Computed values

orthorhombic Au₂KCsS₂ (space group Amm2, orthorhombic) was studied in G0W0 with spin-orbit coupling, where its calculated energy gap equals 3.27 eV.
K2AuScI6 (space group P4/mmm) was studied in DD-RSH-CAM with spin-orbit coupling, where its calculated energy gap equals 2.01 eV.
Within r2SCAN+rVV10, BaTiS3 (space group Cmc21) is found to have a calculated energy gap of 0.00 eV. In experiments on BaTiS3 (hexagonal room-temperature phase, P63cm), the band gap is 0.3 eV (300 K, scanning tunnelling spectroscopy).
Within DD-r2SCANH with spin-orbit coupling, triclinic CdMg₅Te₂O₁₂ (space group P1, triclinic) is found to have a calculated energy gap of 6.07 eV.